Fe3Al2Si3 (P-1), Hg substitutional on Al (15-fold site), 1-in-8 replacement by HSE06 → calculated largest Eg near the Fermi energy 0.605 eV, calculated E_LUMO − E_HOMO 0.000 eV; vs experiment: undoped Fe3Al2Si3 (P-1): band gap 0.18 eV (polycrystal, Arrhenius plot of resistivity)
Ag2CuAl2 (Imm2), neutral Al-on-Cu antisite, 35-atom cell, from the pure elements by r2SCAN+SOC (remark: doubtful: it includes the strain energy of another functional's geometry) → energy of formation 0.01 eV
ZrTi2In5 (I4/mmm), (100) slab, 4.3 Å thick by r2SCAN → work function 4.03 eV
In2Ga5PAs6 (Cm), Si substitutional on As (site 1 of 6), 1-in-18 replacement by PBEsol (remark: doubtful) → ΔE_sub 1.18 eV
TiV2Ge2 (P4/mbm) by r2SCAN+rVV10 (remark: doubtful: it includes the strain energy of another functional's geometry) → formation energy -0.44 eV atom⁻¹
PbCo2F6 (P-31m), neutral Pb-on-Co antisite defect, 27-atom supercell by r2SCAN → M_tot per cell 15 μ_B, maximum atom-resolved spin moment 2.680 μ_B
LaPd2GaGe (P4/nmm), (100) slab, 8.6 Å thick by PBEsol → surface energy σ 1.27 J/m²
ordered LaAs0.5Sb0.5, (110)-oriented slab, roughly 9 Å in thickness, corresponding to a {100} face of the cubic parent by HSE06 → density of states within about 0.2 eV of the Fermi energy 0.040 states/eV per atom
La3Ga4 (Immm) by r2SCAN+SOC → density of states within about 0.4 eV of the Fermi energy 0.720 states/eV per atom
Ti4AgAl5 (P4/mmm), neutral vacancy on the Ti sublattice (site 2 of 2), 40-atom host supercell, chemical potentials taken from the elemental phases by vdW-DF3-opt1 (remark: doubtful: it includes the strain energy of another functional's geometry) → energy of formation 1.77 eV
Y4AlSe2 (P21/m), neutral vacancy on the Y sublattice (next to 2 Al and 2 Se), 28-atom host supercell, chemical potentials taken from the elemental phases by r2SCAN → energy of formation 2.49 eV
CaLa4Zn5 (P4/mmm), (110) slab, 7.8 Å thick by r2SCAN → work function 3.13 eV
La2Zr2O7 pyrochlore, S substitutional on O (next to 4 La), 1-in-28 replacement by r2SCAN → ΔE_sub 5.56 eV
MgRuGa (Amm2) by r2SCAN → formation energy -0.26 eV atom⁻¹
TaW3Se6Te2 (Pmm2) by HSE06+D3(BJ) → density of states within about 0.4 eV of the Fermi energy 0.172 states/eV per atom
RuPdAs (F-43m), neutral vacancy on the Pd sublattice, 48-atom supercell by r2SCAN → average outward movement of the atoms coordinating the defect site -0.208 angstrom, largest host-atom relaxation distance 0.208 angstrom